MgAg2Zn (Fm-3m): theory against experiment

Volume
- calculated, vdW-DF-cx: 16.54 Å³/atom
- calculated, MACE-MPA-0 (machine-learned potential): 17.07 Å³/atom
- calculated, GGA-PBE: 17.15 Å³/atom
- calculated, LDA: 15.52 Å³/atom
- calculated, WC: 16.31 Å³/atom
- calculated, GGA-PBEsol: 16.22 Å³/atom
- calculated, r2SCAN+rVV10: 16.29 Å³/atom
- calculated, PET-OMAD-S (machine-learned potential): 16.2 Å³/atom
- calculated, PET-MAD-S 1.6 (machine-learned potential): 16.54 Å³/atom
- calculated, LAK: 17.8 Å³/atom
- calculated, rSCAN: 16.51 Å³/atom
- calculated, OFR2: 16.19 Å³/atom
- calculated, vdW-DF-C09: 16.27 Å³/atom
- calculated, r²SCAN: 16.55 Å³/atom
- measured: 16.78 Å³/atom (diffraction)

Lattice constant a
- calculated, r²SCAN: 6.422 Å
- calculated, GGA-PBEsol: 6.376 Å
- measured: 6.452 Å (diffraction)